Simulation summary

compound	symmetry	method	remark	cell volume per atom [Å³/atom]	experiment
Al4PSb3	Pmm2	DFT-PBEsol	-	26.7	-
MgZnSSe	R3m	DFT-r2SCAN	-	22.7	-
In2CS	P3m1	PET-MAD-S 1.6 (machine-learned potential)	-	20.9	-
HfZrSn2O8	Pmm2	DFT-PBEsol	-	20.5	-
InGaO3	R-3	DFT (LDA)	-	11.0	InGaO3 (P63/mmc): volume = 11.42 Å³/atom (diffraction)
PbGe	F-43m	PET-OMAD-S (machine-learned potential)	-	31.6	-
SnSi4	C2/m	DFT-PBEsol	-	22.5	-
CsCl-type LiMg	-	MACE-MPA-0 (machine-learned potential)	-	20.3	-
TaNbSe8	P422	SevenNet-l3i5 (machine-learned potential)	-	23.5	-
1T-HfS2	P-3m1	r2SCAN+D3(BJ)	-	22.2	-
Al2B2N2SbAs	Pmm2	PBE+D3(BJ)	-	16.4	-
Ge2N2O	Cmc21	SevenNet-l3i5 (machine-learned potential)	-	14.2	volume = 13.68 Å³/atom (diffraction)
Cd2Zn4S3Se3	Cm	Stillinger-Weber (force field)	-	22.9	-
InGaP2	Cm	PET-OMAD-S (machine-learned potential)	-	22.6	-
ZrTiSi2	P21/m	MACE-MPA-0 (machine-learned potential)	-	16.3	-
AlVRe2	F-43m	DFT-PBE	-	14.3	-
Al2BN3	Cmc21	DFT-PBEsol	-	8.7	-
rutile hafnium(IV) oxide	-	DFT-PBE	-	12.9	HfO2 (P21/c): volume = 11.53 Å³/atom (diffraction)
InAlS3	Cc	DFT-r2SCAN	-	24.6	-
GaAlP2	Pm	GFN1-xTB (tight binding)	-	21.9	-
Sr4ZrTi3O12	Im-3m	DFT-PBE	-	12.8	-
marcasite FeTe2	Pnnm	DFT-PBEsol	-	20.3	volume = 21.44 Å³/atom (diffraction)
RuIr	P4/mmm	DFT-PBEsol	-	13.7	-
In3AlO6	R3	PBE+D3	-	11.9	-
H4MnO2Cl2	C2/m	DFT-r2SCAN	not the ground state	12.9	volume = 13.22 Å³/atom (diffraction)
Cs2Pb2Br5Cl	I4/mmm	MACE-MPA-0+D3(BJ) (machine-learned potential)	-	41.0	-
SrCaTi2O6	I-42m	rigid-ion Morse (force field)	-	11.7	-
AlGaSb2	P-4m2	DFT-PBE	-	30.1	-
NiAg2Al5	Pmm2	DFT-PBEsol	-	15.2	-
CdSnPAs	R3m	DFT-PBEsol	-	26.7	-
HgZn7Se7S	Pm	Stillinger-Weber (force field)	-	23.0	-
MgV2O6 (magnesium metavanadate)	Amm2	DFT-r2SCAN	-	14.8	MgV2O6 (C2/m): volume = 11.28 Å³/atom (diffraction)